Computed values

the learned potential PET-MAD, at its own relaxed structure and not DFT's gives BaSrCu2S3 in P21/m a volume V after geometry optimisation with a machine-learned force field of 23.30 Å³ per atom, a ML-potential energy of formation for structures optimised with the same potential of -1.451 eV/atom and a MLIP energy above competing phases (MLIP-relaxed structures) of 72 meV/atom. the learned potential PET-MAD, at its own relaxed structure and not DFT's gives Ti2Zn5Si in Pbam, No. 55 a volume V after geometry optimisation with a machine-learned force field of 14.63 Å³ per atom, a ML-potential energy of formation for structures optimised with the same potential of -0.236 eV/atom and a MLIP energy above competing phases (MLIP-relaxed structures) of 109 meV/atom. the learned potential PET-MAD, at its own relaxed structure and not DFT's gives AgAl in P4/nmm, No. 129 a volume V after geometry optimisation with a machine-learned force field of 16.58 Å³ per atom, a ML-potential energy of formation for structures optimised with the same potential of -0.014 eV/atom and a MLIP energy above competing phases (MLIP-relaxed structures) of 32 meV/atom. In the lab, AgAl (R-3m) shows a volume of 17.18 Å³/atom (diffraction). the learned potential PET-MAD, at its own relaxed structure and not DFT's gives Ba2SrO3 in Immm, No. 71 a volume V after geometry optimisation with a machine-learned force field of 19.87 Å³ per atom, a ML-potential energy of formation for structures optimised with the same potential of -2.842 eV/atom and a MLIP energy above competing phases (MLIP-relaxed structures) of 18 meV/atom. the learned potential PET-MAD, at its own relaxed structure and not DFT's predicts that LaYS4 in Pc, No. 7 has a volume V after geometry optimisation with a machine-learned force field of 21.86 Å³ per atom, a ML-potential energy of formation for structures optimised with the same potential of -2.062 eV/atom and a MLIP energy above competing phases (MLIP-relaxed structures) of 23 meV/atom. the learned potential PET-MAD, at its own relaxed structure and not DFT's predicts that Ti3NbAs5 in R3m has a volume V after geometry optimisation with a machine-learned force field of 18.34 Å³ per atom, a ML-potential energy of formation for structures optimised with the same potential of -0.811 eV/atom and a MLIP energy above competing phases (MLIP-relaxed structures) of 107 meV/atom. the learned potential PET-MAD, at its own relaxed structure and not DFT's gives SrTeO3 in P2_1/m, No. 11 a volume V after geometry optimisation with a machine-learned force field of 16.58 Å³ per atom, a ML-potential energy of formation for structures optimised with the same potential of -2.059 eV/atom and a MLIP energy above competing phases (MLIP-relaxed structures) of 27 meV/atom. As measured, SrTeO3 (C2) has a volume of 17.89 Å³/atom (295 K, diffraction). the learned potential PET-OMATPES, at its own relaxed structure and not DFT's predicts that Mn2SnSiO6 in Pnma has a volume V after geometry optimisation with a machine-learned force field of 11.84 Å³ per atom, a ML-potential energy of formation for structures optimised with the same potential of -2.167 eV/atom and a MLIP energy above competing phases (MLIP-relaxed structures) of 96 meV/atom. the learned potential PET-MAD, at its own relaxed structure and not DFT's predicts that La2GaP3 in Pnma, No. 62 has a volume V after geometry optimisation with a machine-learned force field of 23.68 Å³ per atom, a ML-potential energy of formation for structures optimised with the same potential of -1.317 eV/atom and a MLIP energy above competing phases (MLIP-relaxed structures) of 67 meV/atom.